DFT results

BaCaIn2Al2Te8 (P422, no. 89) by r²SCAN+D4 → electron effective mass m* 0.24 m₀
TiIrPtAu (Pmmm, no. 47) by optB88-vdW → near-Fermi-level density of states (DOS, window half-width ≈ 0.2 eV) 0.407 states/eV per atom, Fermi-surface average of vF 2.841 10⁵ m/s
KSnSb (R3m, no. 160) by HSE06 → computed energy band gap 0.80 eV [experiment: KSnSb (P63mc): optical gap = 0.54 eV (from a Tauc plot for an indirect gap, at an unstated temperature, by diffuse reflectance)]
La2Co4Sb3As (Amm2, no. 38) by PBEsol → near-Fermi-level density of states (DOS, window half-width ≈ 0.4 eV) 0.723 states/eV per atom, spin polarisation in the vicinity of the Fermi level -30.19 %, Hill shear modulus 54.41 GPa, isotropic Young's modulus in the Voigt–Reuss–Hill (VRH) scheme 140.2 GPa, ω_max(Γ) of the simulation cell 273.6 1/cm, largest local spin magnetic moment μ_spin 0.809 μB
AgHS (Aem2, no. 39), +1.5% biaxial strain parallel to (100), zero out-of-plane strain by MVS → computed energy band gap 2.49 eV
RbRhS2 (R3m) by MS1 → formation energy -0.80 eV/atom
GaSbNAs (Pmn21, no. 31) by WC → formation energy 0.13 eV/atom
half-Heusler ScPdSb by RPA@r²SCAN → formation energy -1.13 eV/atom
LuTiAl6 (P-6m2) by LDA (VWN) → near-Fermi-level density of states (DOS, window half-width ≈ 0.2 eV) 0.537 states/eV per atom
BaCa3Se4 (P4/mmm), at 2 GPa by PBEsol → static dielectric constant ε0 14.6
MgCO3 (P321), -2% uniaxial strain along [0001] by B1WC → computed energy band gap 6.67 eV
B2PSb (R3m, no. 160), biaxial ε∥ = +4.5%, (11-20) plane by HSE06 → computed energy band gap 0.59 eV
YTiIr2 (P4/mmm, no. 123) by LDA → near-Fermi-level density of states (DOS, window half-width ≈ 0.2 eV) 0.826 states/eV per atom, Fermi-surface average of vF 3.110 10⁵ m/s
WPt2Cu (Cmmm, no. 65) by HSE06 → mean atomic volume 14.4 Å^3/atom
AuF2 (Cmce, no. 64) by rVV10 → softest optical mode frequency at q = 0 (negative if unstable) 56.38 1/cm
TiCo2Pt (P4/mmm, no. 123), -2.25% biaxial strain parallel to (001), zero out-of-plane strain by PBEsol+SOC → near-Fermi-level density of states (DOS, window half-width ≈ 0.2 eV) 0.926 states/eV per atom, largest local spin magnetic moment μ_spin 1.005 μB, magnitude of the largest atomic orbital magnetic moment 0.059 μB
ScAgO2 (P63/mmc, no. 194), biaxial ε∥ = -1%, (0001) plane by PBEsol → softest optical mode frequency at q = 0 (negative if unstable) 37.75 1/cm, average lattice thermal conductivity at room temperature 22.68 W/(m·K), in-plane (⊥ c) lattice thermal conductivity at room temperature 18.82 W/(m·K), c-axis κ_lat at room temperature 30.41 W/(m·K), isotopically pure lattice thermal conductivity κ_pure at room temperature, averaged over x, y and z 22.77 W/(m·K)
KSrHgP (F-43m, no. 216) by r2SCAN → computed minimum direct band gap 1.351 eV
HfSi5C6 (R3, no. 146) by r2SCAN → softest optical mode frequency at q = 0 (negative if unstable) 129.2 1/cm, one-third of the trace of the high-frequency dielectric tensor 7.869, static refractive index n(0) averaged over directions 2.805, double refraction (ne − no) 0.083
Cd3HgS3Te (R3m, no. 160) by PBEsol → Hill shear modulus 15.62 GPa, isotropic Young's modulus in the Voigt–Reuss–Hill (VRH) scheme 42.77 GPa, elastic stiffness constant C11 80.15 GPa, elastic stiffness constant C12 44.34 GPa, elastic stiffness constant C13 39.36 GPa
NbNi5 (F-43m, no. 216) by PET-OMat-S (machine-learned potential) → formation energy -0.18 eV/atom
Fr2MnI2Cl4 (I4/mmm, no. 139), biaxial ε∥ = -1%, (001) plane by PBEsol → magnetic moment 0.33 μ_B/atom
Zn6SSeTe4 (P3m1, no. 156) by r2SCAN → formation energy -0.63 eV/atom
Zn2SnSe2S2 (C2, no. 5) by HSE06 → ω_max(Γ) of the simulation cell 342.9 1/cm, mixing energy relative to Zn2SnSe4 and Zn2SnS4 in the I-42m structure 3.870 meV per atom
TaAs2 (P-1) by PBEsol → mean atomic volume 17.7 Å^3/atom
Sr2PtCuAs2 (P-6m2, no. 187) by SCAN → formation energy -1.08 eV/atom
InGaS3 (Cmc21, no. 36), +1.5% biaxial strain parallel to (010), zero out-of-plane strain by rVV10 → computed minimum direct band gap 1.193 eV [experiment: unstrained InGaS3 (P61): band gap = 2.73 eV (imaging spectroscopic ellipsometry)]
ordered Ta5Mo0.5W0.5 (C2/m, no. 12), +1.5% biaxial strain parallel to (001), zero out-of-plane strain by EAM (force field) → elastic strain energy 11.20 meV per atom, mean biaxial stress (tension positive) 6.597 GPa
TaGe (I41md, no. 109) by HISS → softest optical mode frequency at q = 0 (negative if unstable) 88.27 1/cm
InAl3P2SbAs (Cm, no. 8) by HSE06 → D_calc 3.874 g/cm3, nearest-neighbor distance averaged over all atoms 2.465 Å, unit cell dimension a 8.171 Å, unit cell dimension b 8.216 Å, lattice constant c 5.802 Å, cell angle beta (conventional cell) 90.23 °
Mg3Sc2Ru (P4/mmm, no. 123) by PBEsol → elastic stiffness constant C33 57.64 GPa, elastic stiffness constant C44 49.07 GPa, free-carrier plasma energy averaged over all directions 4.896 eV, intraband plasma frequency ωp (E ∥ ab) 4.806 eV, bare c-axis plasma frequency ωp,c 5.071 eV, bulk resistivity × MFP, directional mean 14.08 10⁻¹⁶ Ω m²
In2Al3P2Sb3 (R3m), at 0.5 GPa by PBEsol → softest optical mode frequency at q = 0 (negative if unstable) 28.33 1/cm